DFT results

A two-dimensional structure of cobalt(II) bromide (in-plane εxx = εyy = +1.5%) was studied in PBEsol, where its work function Φ equals 5.8 eV.
TaNbN2 (Pmmn) (at 2.5 GPa) was studied in PBE, where its longest Nb bond length in the first coordination shell equals 2.243 Å and its volume change equals -0.789 %.
Within PBE, hexagonal chromium monotelluride (biaxial ε∥ = +1%, (0001) plane) (remark: not the ground state) is found to have an electronic density of states near the Fermi level (within about 0.2 eV) of 1.233 states/eV per atom, an average band velocity magnitude at EF of 2.971 10⁵ m/s, a largest atomic spin magnetic moment of 3.372 Bohr magnetons, an E_strained − E_unstrained of 0.670 meV per atom and an average in-plane stress (σxx + σyy)/2 (tensile > 0) of 0.549 GPa. Measurements on unstrained CrTe (NiAs type, P63/mmc) find an ordered moment of 2.45 μB (for Cr).
Within PBEsol, HfTaN2 (P-6m2) (+1% uniaxial strain along [0001]) is found to have an electronic density of states near the Fermi level (within about 0.2 eV) of 0.307 states/eV per atom, an average band velocity magnitude at EF of 5.028 10⁵ m/s, an E_strained − E_unstrained of 1.691 meV per atom and a uniaxial stress σ (positive in tension) of 5.248 GPa.
Within PBE, Zn6B2C3O3 (Pmm2, No. 25) is found to have a longest C bond length in the first coordination shell of 2.273 Å.
MgZnO2 (R-3m, No. 166) (uniaxial strain ε = -2% along [0001]) was studied in GW (G₀W₀@PBE), where its theoretical band gap Eg equals 4.7 eV. Experiment gives Mg0.5Zn0.5O (alloy) a band gap of 4.5 eV (film).
Within vdW-DF2, SnZnO2 (P4mm, No. 99) is found to have an average volume per atom of 18 Å^3/atom.
Within PBEsol+D3(BJ), Al4S3Se3 (P2/m) (remark: doubtful: it includes the strain energy of another functional's geometry) is found to have an enthalpy of formation of -1.0 eV/atom.
Within PBEsol, Ga8P3As5 (P2, No. 3) (uniaxial strain ε = -1.5% along [100]) is found to have a theoretical minimum direct band gap of 0.888 eV.
YSc2InN4 (Pmm2) (+2% biaxial strain in the (001) plane) was studied in HSE06, where its theoretical minimum direct band gap equals 1.804 eV.
Within BLYP, A15 V3Sn (Pm-3n) is found to have an electronic density of states near the Fermi level (within about 0.2 eV) of 1.510 states/eV per atom.
PbHfTa2Se8 (Cm, No. 8) was studied in r2SCAN (remark: doubtful), where its harmonic average of the effective mass of holes over crystal directions equals 1.233 mₑ.
Within GFN1-xTB (tight binding), MoSSe (P3m1, No. 156) (remark: doubtful: it relaxed to a cell whose proportions differ from the given one's by over 8%) is found to have a theoretical band gap Eg of 0.1 eV. Experiment gives MoSSe (P3m1) an optical gap of 1.78 eV (film, 1 layer, 0 K, photoluminescence of the neutral exciton).
Within PBEsol, RbFeF3 (Pm-3m, No. 221) (remark: not the ground state) is found to have a unit-cell edge length a of 4.134 Å, a mass per unit volume of 4.659 g cm⁻³ and an avg. NN distance rNN of 2.238 Å. Measurements on it find a = 4.172 Å (cubic perovskite).
Within PET-OMat-S (machine-learned potential), LaAl7N8 (P4/mmm, No. 123) (remark: without LO-TO splitting) is found to have a maximum zone-center phonon frequency (no LO-TO splitting) of 883 cm⁻¹.
Within PBEsol, LiScS2 (P3m1) (on the lattice of LiAlS2) is found to have a theoretical band gap Eg of 1.6 eV.
Within r2SCAN, Ba2BiTaO6 (P4/mmm, No. 123) is found to have a mass per unit volume of 7.956 g cm⁻³, an avg. NN distance rNN of 2.255 Å, a unit-cell edge length a of 4.289 Å, a cell length c of 8.629 Å and an average Bi-site bond length (6 nearest neighbors) of 2.227 Å.
FePtNi (P3m1, No. 156) (biaxial ε∥ = +1%, (0001) plane) was studied in SevenNet-l3i5 (machine-learned potential), where its E_strained − E_unstrained equals 2.497 meV per atom and its average in-plane stress (σxx + σyy)/2 (tensile > 0) equals 2.836 GPa.
Within SevenNet-l3i5 (machine-learned potential), Ag2HOI (Pnma, No. 62) is found to have a bulk modulus of 15 GPa.
Within PET-OMat-S (machine-learned potential), TiSnSe4 (Cmmm) is found to have an average volume per atom of 26 Å^3/atom.
Within PET-OMAD-S (machine-learned potential), indium antimonide (Pmmn, No. 59) (uniaxial strain ε = -1.5% along [100]) is found to have an average volume per atom of 27 Å^3/atom. When unstrained InSb (F-43m) is measured, the volume is 33.85 Å³/atom (diffraction).
rock-salt BaS (Fm-3m) was studied in PBE+SOC, where its polycrystalline P-wave velocity equals 4.261 km/s, its isotropic aggregate VS equals 2.439 km/s and its elastic Debye temperature θD equals 250.2 K.
Within PBE, Ba2TiSnO6 (Amm2, No. 38) is found to have a theoretical minimum direct band gap of 2.473 eV.
Within r²SCAN+rVV10, Pt3Se4Te2 (P-3m1) (P-3m1 order with 33% unlike pairs) is found to have a theoretical band gap Eg of 0.0 eV.
Within PBEsol, CdCoO2 (Pmc21, No. 26) ((001)-layered antiferromagnetic order) (remark: doubtful) is found to have a unit cell dimension b of 5.926 Å and a cell length c of 5.512 Å.
Within PET-MAD-S 1.6 (machine-learned potential), SeTiO4 (Cmmm) is found to have an average volume per atom of 11 Å^3/atom.
Within PET-OMat-S (machine-learned potential), Y2InN3 (P-3m1, No. 164) (remark: without LO-TO splitting) is found to have a maximum zone-center phonon frequency (no LO-TO splitting) of 552 cm⁻¹.
Within PBE, NiTa2 (Fm-3m, No. 225) is found to have a lowest optical phonon frequency at Γ (imaginary shown as negative) of 152.2 cm⁻¹.
R8 Ge (R-3) (+2.4% biaxial strain in the (0001) plane, other dimensions held) was studied in GFN1-xTB (tight binding), where its theoretical band gap Eg equals 0.0 eV.
Within LDA, PdPtGeSi (Pm, No. 6) is found to have a density of states at the Fermi level of 0.268 states/eV per atom.
A two-dimensional structure of Hf3VSe8 was studied in r2SCAN (remark: doubtful), where its electronic density of states near the Fermi level (within about 0.2 eV) equals 0.519 states/eV per atom.
Ga6N3AsP2 (P31m, No. 157) was studied in LAK, where its theoretical band gap Eg equals 0.0 eV.